First-principles data

| formula | symmetry | case | theory | remark | result | measured |
|---|---|---|---|---|---|---|
| MoSSe | P-6m2 | +2% biaxial strain in the (0001) plane | PBE+D3(BJ) | - | perpendicular strain ε_⊥ along the (0001) normal -0.711 % | - |
| Cs2NbF6 | P-3m1 | - | PET-MAD-S 1.6 (machine-learned potential) | - | E_form -3.25 eV per atom | - |
| cubic indium gallium arsenide In₃GaAs₄ | P-43m | - | PBE | - | V/N 28.1 Å³/atom | - |
| γ-lithium aluminate | - | -1.6% equibiaxial strain in (001) | PBEsol | - | perpendicular strain ε_⊥ along the (001) normal 1.420 % | - |
| tetragonal tungsten ruthenium nitride WRuN | P4/nmm | +2.4% [100] uniaxial strain, lateral dimensions fixed | PET-OMat-S (machine-learned potential) | - | strain energy 11.99 meV/atom; longitudinal stress in uniaxial tension (+) or compression (−) 12.97 GPa | - |
| trigonal tin zinc oxide SnZn₃O₄ | P3m1 | - | PBEsol | - | V/N 13.2 Å³/atom | - |
| monoclinic TiSiN₂O | Cm | - | PBEsol | - | V/N 13.1 Å³/atom | - |
| orthorhombic EuPtAlGa₂ intermetallic | Imm2 | - | PBEsol | - | computed band-gap energy 0.00 eV | - |
| orthorhombic potassium lanthanum chromium oxide KLaCrO₄ | Cmcm | Amm2 configuration, 78% heteroatomic pairs | PBEsol | - | total magnetic moment per atom 0.28 μB/atom | - |
| fct PtFe | - | at 1.5 GPa | r²SCAN | - | DOS within ~0.4 eV of E_F 0.690 states/eV per atom; max. atomic spin moment m_s 3.240 Bohr magnetons | PtFe (P4/mmm): ordered moment = 2.8 μB (for Fe, by neutron diffraction, on a bulk sample) |
| Cr2AgTe4 | Fd-3m | +0.5% biaxial strain in the (001) plane | PBEsol | - | V/N 25.7 Å³/atom | unstrained Cr2AgTe4 (Fd-3m): volume = 26.25 Å³/atom (diffraction) |
| TaTiC2 | R-3m | -2.4% uniaxial strain along [1-100] | PBE | - | V/N 10.6 Å³/atom | - |
| hexagonal TiZn₂ intermetallic | P6₃/mmc | -1.5% uniaxial strain parallel to [11-20] | PBE | - | total magnetic moment per atom 0.41 μB/atom | - |
| Li2AuIn | F-43m | at 5 GPa | PBE | - | V/N 16.4 Å³/atom | Li2AuIn (F-43m) at ambient pressure: volume = 16.90 Å³/atom (diffraction) |
| rhombohedral sodium lithium niobium oxide NaLiNb₂O₆ | R3 | +1% equibiaxial strain in (0001) | PBEsol | - | hole effective mass m_h* harmonically averaged over directions 2.738 m_0; strain energy 1.184 meV/atom; average in-plane stress (σ_xx + σ_yy)/2 (tensile > 0) 1.975 GPa | - |
| orthorhombic Sn₂GeC | I2₁2₁2₁ | +3.6% equibiaxial strain in (001), other strain components zero | PBEsol | - | average distance from each atom to its closest neighbor 2.303 angstrom; shortest Sn–neighbor distance in the first coordination shell 2.279 angstrom; distance from Sn to its farthest first-shell neighbor 2.829 angstrom | - |
| orthorhombic LaNbO₄ (lanthanum niobate) | Pmc2₁ | - | PBE | doubtful | electron band mass 4.21 m_0 | - |
| 4H-silver | P6₃/mmc | initialized in the P63/mmc phase | EAM (force field) | - | compression modulus 104 GPa | Ag (fcc, Fm-3m): bulk modulus = 104 GPa (293 K, adiabatic) |
| rhombohedral NaHF₂ (sodium bifluoride) | R-3m | -2.4% uniaxial strain parallel to [0001] | PBEsol | without LO-TO splitting | highest optical phonon frequency at Γ 1877 cm^-1 | unstrained NaHF2 (R-3m): highest zone-centre phonon = 1500 cm⁻¹ (A2u, HF2 asymmetric stretch, broad band, vibrational and neutron spectroscopy) |
| hexagonal MoWS₂Te₂ | P-6m2 | -1.5% equibiaxial strain in (0001) | PBE+D3(BJ) | - | perpendicular strain ε_⊥ along the (0001) normal 0.568 % | - |
| orthorhombic strontium manganese oxide SrMn₃O₇ | Pmmn | - | PBE+U | - | E_form -1.86 eV per atom | - |
| trigonal Ge₅Si₃ | P3m1 | at 4 GPa | PET-MAD-S 1.6 (machine-learned potential) | without LO-TO splitting | highest optical phonon frequency at Γ 503 cm^-1 | - |
| rhombohedral scandium indium oxide ScInO₃ | R3c | with the lattice vectors of ScBiO₃ | PBE | doubtful | hole effective mass m_h* harmonically averaged over directions 0.894 m_0 | - |
| TaNb3Se8 | P2/m | - | SevenNet-l3i5 (machine-learned potential) | - | arithmetic mean of the Voigt and Reuss shear moduli 42.79 GPa; Hill-averaged Young's modulus 107.6 GPa | - |